DFT results

| Crystal | Space group | System | Method | Remark | Volume [Å³/atom] | observed |
|---|---|---|---|---|---|---|
| KCuH$_2$O$_2$ | C2 | - | MACE-MPA-0+D3(BJ) (machine-learned potential) | - | 14.3 | - |
| CuAu-ordered InGaP$_2$ | P$\bar{4}$m2 | - | PBE+D3 | - | 23.3 | - |
| GeCSi$_6$ | R3 | (0001)-plane biaxial strain: -1% | DFT (r2SCAN) | - | 15.9 | - |
| HfGe$_5$N$_8$ | R$\bar{3}$m | - | DFT (LDA) | - | 10.4 | - |
| C15 HfZn$_2$ | Fd$\bar{3}$m | - | r²SCAN+SOC | - | 16.1 | volume 16.34 Å³/atom (diffraction) |
| W3S5Se | Cm | - | PBE+D3(BJ) | - | 17.8 | - |
| sigma-nickel pyrophosphate | P2$_1$/c | - | PET-OMat-S (machine-learned potential) | not the ground state | 10.7 | volume 10.71 Å³/atom (diffraction) |
| Sn$_3$Se$_2$Te | P$\bar{3}$m1 | (0001)-plane biaxial strain: -0.75% | DFT (PBE) | - | 29.1 | - |
| In$_7$AlP$_6$Sb$_2$ | Pm | - | PET-OMat-S (machine-learned potential) | - | 28.0 | - |
| SiGe3 | P-4m2 | +2.4% biaxial strain in the (001) plane | DFT (PBEsol) | - | 22.8 | - |
| ScAlZrO$_5$ | Amm2 | external pressure of 6 GPa | MS2 | - | 12.0 | - |
| Y2TaNbO8 | P-4m2 | -1.5% biaxial strain in the (100) plane | PET-MAD-S 1.6 (machine-learned potential) | - | 14.4 | - |
| Ba$_2$ZrSnO$_6$ | P4/mmm | - | SevenNet-l3i5 (machine-learned potential) | - | 15.0 | - |
| rock salt hafnium nitride | Fm$\bar{3}$m | external pressure of 10 GPa | DFT (r2SCAN) | - | 11.3 | HfN (Fm-3m) at ambient pressure: volume 11.53 Å³/atom (diffraction) |
| FePI | Pmn2$_1$ | uniaxial strain ε = +1% along [010] | DFT (r2SCAN) | - | 18.3 | - |
| HfCrCSi | R3m | external pressure of 6 GPa | DFT (PBE) | - | 12.9 | - |
| 3C-SiC | F-43m | - | PBE+D3 | - | 10.4 | volume 10.35 Å³/atom (diffraction) |
| rutile hafnium oxide | P4$_2$/mnm | - | rSCAN | - | 12.3 | HfO2 (P21/c): volume 11.53 Å³/atom (diffraction) |
| GeSi$_3$O$_8$ | P3 | external pressure of 6 GPa | rigid-ion Morse (force field) | - | 15.2 | - |
| hafnium | Fm$\bar{3}$m | - | PET-OMat-S (machine-learned potential) | - | 22.4 | Hf (P63/mmc): volume 22.35 Å³/atom (diffraction) |
| WTiSi$_2$ | Pmc2$_1$ | uniaxial strain ε = -1% along [001] | DFT (PBEsol) | - | 14.1 | - |
| InScN2 | P3m1 | - | DFT (PBE) | - | 15.2 | - |
| Sn$_3$GeO$_4$ | P2$_1$ | - | DFT (LDA) | - | 16.9 | - |
| TiSSe | P3m1 | - | r²SCAN+rVV10 | - | 20.7 | - |
| MnAl$_2$Pb$_3$ | R$\bar{3}$c | - | DFT (PBE) | - | 24.8 | - |
| carbon dioxide | P6$_2$22 | - | PET-OMat-S (machine-learned potential) | - | 8.3 | CO2 (Pa-3): volume 14.82 Å³/atom (150 K, diffraction) |
| SnGe | I$\bar{4}$m2 | - | GFN1-xTB (tight binding) | - | 28.5 | - |
| Mo$_3$SnS$_8$ | P$\bar{6}$m2 | (0001)-plane biaxial strain: +0.5% | r²SCAN+D3(BJ) | - | 19.1 | - |
| YbMg2Sb2 | P-3m1 | +0.75% biaxial strain in the (0001) plane | PET-OMat-S (machine-learned potential) | doubtful: it relaxed to a cell whose proportions differ from the given one's by over 8% | 27.2 | unstrained YbMg2Sb2 (P-3m1): volume 28.24 Å³/atom (diffraction) |
| BiAlO$_3$ | R3m | (0001)-plane biaxial strain: +2.4% | revTPSS | - | 11.5 | - |
| Ga$_4$PAs$_3$ | Cm | - | DFT (LDA) | - | 21.7 | - |
| antimony | Pm$\bar{3}$m | external pressure of 3 GPa | WC | - | 27.7 | Sb (Pm-3m) at ambient pressure: volume 31.55 Å³/atom (diffraction) |